DFT results

| Crystal | Symmetry | Case | Method | Remark | Result | observed |
|---|---|---|---|---|---|---|
| HfCrSb$_2$ | P-3m1, trigonal | - | DFT (PBEsol) | - | net moment 0.0 μB per atom | - |
| TaTi$_3$Si$_3$Ge | Pm, monoclinic | - | WC | - | density of states within about 0.2 eV of the Fermi level 0.595 states/eV per atom | - |
| BiSb$_3$STe$_5$ | R3m, rhombohedral | - | PBE+D3(BJ) | - | energy of formation -0.2 eV per atom | - |
| InGa$_5$N$_6$ | P3m1, trigonal | (0001) biaxial strain, ε = +3% | GFN1-xTB (tight binding) | - | energy relative to the unstrained cell 13.92 meV/atom; mean in-plane stress, positive in tension 5.207 GPa | - |
| Sr$_2$ScNbO$_6$ | P4/mmm, tetragonal | - | MACE-MPA-0 (machine-learned potential) | - | lowest optical phonon at the zone centre (negative if imaginary) -168.3 cm⁻¹ | - |
| MgSn$_5$O$_6$ | - | atomically thin sheet | HSE06@PBE | doubtful | ionization potential 5.7 eV | - |
| CoPdPt$_2$Ge$_2$Si$_2$ | I4mm, tetragonal | (001) biaxial strain, ε = +1.5% | DFT (PBEsol) | - | theoretical band gap 0.0 eV | - |
| Rb$_2$Co$_3$CrF$_{12}$ | C2/m, monoclinic | - | r2SCAN meta-GGA | - | net moment 0.0 μB per atom | - |
| MgZnO$_2$ | P3m1, trigonal | - | DFT (PBEsol) | - | shear modulus (Hill average) 43.11 GPa; Young's modulus (Hill average) 116.5 GPa; elastic constant C11 198.1 GPa; elastic constant C12 112.1 GPa; elastic constant C13 98.22 GPa | - |
| MnBi$_2$S$_4$ | - | atomically thin sheet, isotropic in-plane strain of -1% | DFT (PBEsol) | - | net moment 0.7 μB per atom | - |
| zinc-blende AlP | F-43m | +1.6% uniaxial strain along [110] | DFT (PBE) | - | theoretical smallest direct gap 3.126 eV | unstrained AlP (cubic, F-43m): smallest direct gap = 3.6 eV (4.2 K, at Γ point) |
| PtNiAl$_3$ | P3m1, trigonal | - | r2SCAN meta-GGA | - | density of states within about 0.2 eV of the Fermi level 0.195 states/eV per atom | - |
| VSnS$_4$ | P3m1, trigonal | -2.25% equibiaxial strain in (0001), other strain components zero | DFT-LDA | - | net moment 0.2 μB per atom | - |
| Nb$_2$MnP | I-4, tetragonal | - | DFT (PBE) | - | energy of formation -0.6 eV per atom | - |
| HfSi4C5 | P3m1 | - | DFT (PBEsol) | - | volume 11 Å³ per atom | - |
| Cd$_6$Se$_5$Te | Cm, monoclinic | (100) biaxial strain, ε = -1.6% | PET-MAD-S 1.6 (machine-learned potential) | - | volume 29 Å³ per atom | - |
| NaCdP | P63mc | - | PBE0 | - | theoretical smallest direct gap 1.623 eV | - |
| CoPtSi2 | P21 | -2% biaxial strain in the (001) plane | DFT (PBE) | - | volume 13 Å³ per atom | - |
| TlGaS2 | P-6m2 | - | r²SCAN+rVV10 | - | mean electron mass 0.15 electron masses | - |
| beta-Mn2V2O7 | C2/m | +2.4% uniaxial strain along [010], other dimensions held | MACE-MPA-0 (machine-learned potential) | - | energy relative to the unstrained cell 3.775 meV/atom; uniaxial stress, positive in tension 3.675 GPa | - |
| NiAl2O4 | Fd-3m | -1.5% uniaxial strain along [110] | PET-OMat-S (machine-learned potential) | - | volume 10 Å³ per atom | - |
| PbBr$_2$ | P4$_2$/mnm, tetragonal | - | GW (G0W0 from PBE) | - | theoretical band gap 3.7 eV | PbBr2 (Pnma): band gap = 4.1 eV (8 K, two-photon excitation spectroscopy) |
| ZnZrO$_3$ | R3c, rhombohedral | - | DFT (PBE) | - | energy of formation -2.6 eV per atom | - |
| PdAu$_6$AgIn$_2$ | P3m1, trigonal | at p = 1 GPa | SevenNet-l3i5 (machine-learned potential) | - | volume 21 Å³ per atom | - |
| Hf$_2$GeSiO$_8$ | Imm2, orthorhombic | - | r2SCAN meta-GGA | - | volume 11 Å³ per atom | - |
| Ti$_3$TaCo$_8$ | R3m, rhombohedral | - | SevenNet-l3i5 (machine-learned potential) | - | lowest optical phonon at the zone centre (negative if imaginary) 52.66 cm⁻¹ | - |
| CdAg | Pm-3m, cubic | - | PBEsol+U | - | volume 18 Å³ per atom | volume = 18.46 Å³/atom (diffraction) |
| PbNbO$_3$ | Pm-3m, cubic | - | DFT (PBEsol) | - | volume 13 Å³ per atom | - |
| GaAlP$_2$ | P3m1, trigonal | P3m1 ordered phase, 12% dissimilar pairs | RPBE | - | energy relative to the P3m1 order with 38% unlike pairs -0.678 meV/atom | - |
| CdCl$_2$ | - | atomically thin sheet, isotropic in-plane strain of -0.8% | DFT-LDA | without LO-TO splitting | top optical phonon 247 cm⁻¹ | - |
| VPtSi | F-43m, cubic | lattice parameters set to VCoSi values | DFT (PBEsol) | without LO-TO splitting | top optical phonon 425 cm⁻¹ | - |
| NaCl-type YS | - | - | PW91 | - | density of states within about 0.2 eV of the Fermi level 0.452 states/eV per atom; mean Fermi velocity 8.837 10⁵ m/s; shear modulus (Hill average) 45.45 GPa; Young's modulus (Hill average) 117.5 GPa; elastic constant C11 235.2 GPa; elastic constant C12 24.28 GPa | shear modulus = 48.88 GPa (single crystal, isotropic average of ultrasonic single-crystal elastic constants), Young's modulus = 125.5 GPa (single crystal, isotropic average of ultrasonic single-crystal elastic constants), C11 = 250 GPa, C12 = 20 GPa |